ScCa2SbO6 [P2_1/c] / r2SCAN / elongation of the equilibrium crystal habit 1.03 / equilibrium morphology flatness 1.01 / area fraction of the dominant facet family in the Wulff shape 23 % / average surface energy of the equilibrium crystal shape 1.462 J m⁻² / formation energy of a 5-nanometer particle -2.824 eV/atom / particle sphericity from the Wulff construction 0.93
ZrTl2S3 [P2_1/m] / r2SCAN+rVV10 / D_calc 6.53 g/cm^3 / energy relative to the most stable decomposition products -19 meV per atom / cohesive energy per atom 4.50 eV/atom
α-SrSiO3 [C2/c], interstitial H / derived from the study of a defect (r2SCAN, against HSE06's band edges), and from the study of self-trapping (r2SCAN, with the carrier's self-interaction removed) / energy cost of replacing a hole with a proton -1.19 eV
Sb2SiTe4 [R3m] / r2SCAN+rVV10 / D_calc 6.11 g/cm^3 / energy relative to the most stable decomposition products 111 meV per atom / cohesive energy per atom 2.94 eV/atom
Na2Zn2S3 [C2/c] / r2SCAN+rVV10 / net magnetic moment μ 0.0 μ_B/atom
GaFe3Ta2 [P6_3/mmc] / r2SCAN / shear modulus μ 106 GPa / modulus of elasticity 267 GPa
Cd3CaS4 [P-43m] / r2SCAN+rVV10 / net magnetic moment μ 0.0 μ_B/atom
InSc3N2 [P6_3/mmc] / r2SCAN+rVV10 / ΔHf -1.7 eV/atom
Ce4Si3S12(11-20) [R3c] / r2SCAN (remark: on (11−20), next to Ce and S) / ΔE‡_diss(H2*, r²SCAN) 1.21 eV / activation barrier Ea for dissociative adsorption of H2(g) calculated with the r2SCAN functional 1.06 eV / r2SCAN dissociative adsorption energy of H2 (adjacent fragments) 1.01 eV / transition-state energy ETS for dissociative adsorption of H2 (r²SCAN) 1.06 eV
Ba2PbBi2 [Immm] / HSE06 with spin-orbit coupling / HSE06 band gap reduction due to spin-orbit coupling 0.00 eV
ZnCa2P2(130) [Cmc2_1] / r2SCAN / specific surface energy 0.8 J m⁻²
hexagonal perovskite Ru2MgBa3O9(21-30) / r2SCAN / specific surface energy 1.1 J m⁻²
Ca3La3B5O15 [P6_3mc] / r2SCAN / atomic volume 12 Å³/atom [experiment: volume 11.84 Å³/atom (diffraction)]
Ag2In2TeSe3 [C2] / HSE06+D3 / ΔHf -0.4 eV/atom
InIrCa(101) [Pnma] / the study of adsorption in HSE06 (starting from r2SCAN's structures) / ΔE_O* (HSE06) -0.46 eV
Zn2GeSiP4 [I-4], (110) surface / r2SCAN+rVV10 / specific surface energy 1.1 J m⁻²
Nb2TaFeSe10 [Pm] / r2SCAN+rVV10 / ΔHf -0.7 eV/atom
Cd4MgSe5 [I-4], interstitial bromine / r2SCAN+rVV10, against HSE06's band edges / donor energy level below the bottom of the conduction band 0.56 eV / ionisation energy of the defect's deepest level with respect to the closer band edge 0.56 eV
Pb7CuSn24Te32 [R3m] / r2SCAN / D_calc 6.58 g/cm^3 / energy relative to the most stable decomposition products 11 meV per atom / cohesive energy per atom 3.03 eV/atom / density of states at the Fermi level 0.14 per eV per atom
In3Ni2Sr3(100) [C2/m] / RPBE / energy of hydrogen adsorption with the revised Perdew–Burke–Ernzerhof (RPBE) functional -0.25 eV / OH adsorption energy (RPBE) -1.45 eV / RPBE ΔΔE_ads (H − OH) 1.20 eV
Al16Co7Zr6 [Fm-3m] / r2SCAN / atomic volume 15 Å³/atom
Sn6Mn6Sm(10-11) [P6/mmm] / RPBE / specific surface energy 0.9 J m⁻²
AgLa3SiSe7 [P6_3] / r2SCAN+rVV10 / atomic volume 26 Å³/atom [experiment: volume 24.16 Å³/atom (diffraction)]
SnAu2Na3 [Fmm2] / a learned potential, on slabs that it relaxed and DFT didn't / weighted surface energy ⟨γ⟩ from the Wulff construction (slabs optimised with an ML potential, not with DFT) 0.49 J m⁻² / percentage area of the dominant form in the equilibrium habit, from slabs optimised with a machine-learned interatomic potential and not DFT 42 % / Wulff shape flatness (MLIP-relaxed slabs, no DFT relaxation) 1.133 / elongation of the Wulff polyhedron based on surface slabs relaxed by a machine-learned force field instead of DFT 1.02 / ECS sphericity from MLFF-relaxed slabs without DFT relaxation 0.93
Ba3Sb2O8 [R-3m], (10-11) surface / r2SCAN / ionization energy 4.8 eV
Pd4Ca3Ge4 [Immm] / r2SCAN / atomic volume 20 Å³/atom
Ni2LaSbAs(201) [P4/nmm], no spin / r2SCAN / electron work function 3.5 eV
AlTcTb [Imma] / r2SCAN / ΔHf -0.5 eV/atom
SrSbO2Cl [Cmcm] / r2SCAN+rVV10 / atomic volume 18 Å³/atom
CsCl-type CdHo(110) / r2SCAN / specific surface energy 1.1 J m⁻²
InSiTe3 [P-31m] / r2SCAN+rVV10 / shear modulus μ 16 GPa / modulus of elasticity 40 GPa
ScP5 [P21/m], (100) surface / r2SCAN / ionization energy 4.8 eV